Computed values

When GaBr3Cl6 (R-3) is calculated with rev-vdW-DF2, the volume is 27.8 Å³/atom.

When SrThAu2Ge2 (P-3m1) is calculated with PBEsol, the formation energy is -0.79 eV/atom.

We ran HSE06 on La3(B3O6)(BH4)2(BO3)(OH) (Pm) and found that its volume is 13.2 Å³/atom.

When monoclinic Cu2GeS3 (Cc) (spin-restricted) is calculated with HSE06, the calculated least direct gap is 1.06 eV and the density is 4.39 g/cm³. In the lab, Cu2GeS3 (Cc) shows a band gap of 1.59 eV (exciton photoluminescence) and a density of 4.36 g/cm³.

When stannite Cu2ZnSiTe4 (I-42m) is calculated with r2SCAN, of the electrons alone, at long wavelengths, the birefringence is 0.141 and the refractive index is 3.336.

When Li3BN2 (I4/mmm) is calculated with HSE06, the calculated least direct gap is 2.83 eV.

We ran anisotropic Eliashberg theory in r2SCAN on Rh3In2Se2 (R-3m) and found that its superconducting temperature by anisotropic Eliashberg theory in r2SCAN is 1.1 K.

When BaPb3S4 (R3m) is calculated with r2SCAN+rVV10, the formation energy is -1.10 eV/atom.

When NbSe2Br2 (C2/m) is calculated with r2SCAN, the calculated Kane energy of the transition across the least direct gap is 0.06 eV.

We ran anisotropic Eliashberg theory in PBEsol on PdSb5 (P-3m1) and found that its superconducting temperature by anisotropic Eliashberg theory is 5.6 K.

When Na5(HPO4)(PO4) (Pmn2_1) is calculated with r2SCAN, the static dielectric constant is 5.2.

We ran r2SCAN on LuRh3C (Pm-3m) and found that its density is 11.78 g/cm³, its cohesive energy is 6.24 eV/atom and its states at Fermi level is 0.08 per eV per atom.

When elpasolite Cs2NaLaCl6 is calculated with LDA, the depth of absorption at 30.4 nm by TDDFT is 107.6 nm, the depth of absorption at 58.4 nm by TDDFT is 13.2 nm, the reflectance at 30.4 nm by TDDFT is 0.33 %, the reflectance at 58.4 nm by TDDFT is 5.3 % and the depth of absorption at 30.4 nm over that at 58.4 nm is 8.1.

We ran r2SCAN on ThCuBiO (P4/nmm) and found that its magnetic moment is 0.00 μB/atom.

When SrZn2O3 (Immm) is calculated with HSE06, the calculated band gap is 2.99 eV.

When ThMgAsN (P4/nmm) is calculated with r2SCAN, the volume is 20.2 Å³/atom.

We ran r2SCAN+rVV10 on GaSbO4 (I4_1md) and found that its magnetic moment is 0.00 μB/atom.

When ThRhP (P6_3/mmc) is calculated with r2SCAN, the volume is 19.7 Å³/atom.

We ran r2SCAN on ThMoB4 (Cmmm) (remark: the magnetic order is undecided) and found that its largest atomic moment is 0.21 μB, its magnetisation is 0.06 T, its size of the spin polarisation at Fermi level is 16 % and its lead of parallel spins over the best other order is 0.0 meV per magnetic atom.

When Li2RhN (P-3m1) is calculated with r2SCAN, the volume is 11.6 Å³/atom.

We ran r2SCAN+rVV10 on Li2TeO3 (Cmc2_1) (remark: without LO-TO splitting) and found that its highest zone-center phonon is 741 cm-1.

When Na3NdBi2 (P-3m1) is calculated with PBEsol, at 300 K with vibrations, the volume at 300 K with vibrations by PBEsol is 29.09 Å³ per atom.

We ran r2SCAN on Mo2H3 (P-4m2) and found that its density is 8.08 g/cm³, its cohesive energy is 3.56 eV/atom and its states at Fermi level is 0.403 per eV per atom.

When InSCl (Pmmn) is calculated with a fit to the RPA's screening (on r2SCAN's bands), the inverse range of the screening is 1.26 Å⁻¹.